Benchmark for monoclinic FeNbO4 (P2/c)

### Volume
| source | value | notes |
|---|---|---|
| lab | 10.82 Å³/atom | diffraction |
| MACE-MPA-0 (machine-learned potential) | 11.42 Å³/atom | calculated |
| DFT-PBE | 11.15 Å³/atom | calculated |
| DFT (r2SCAN) | 10.9 Å³/atom | calculated |
| DFT-PBEsol | 10.8 Å³/atom | calculated |
| r2SCAN+U | 10.94 Å³/atom | calculated |
| r2SCAN+rVV10 | 10.79 Å³/atom | calculated |
| hybrid DFT (HSE06) | 10.82 Å³/atom | calculated |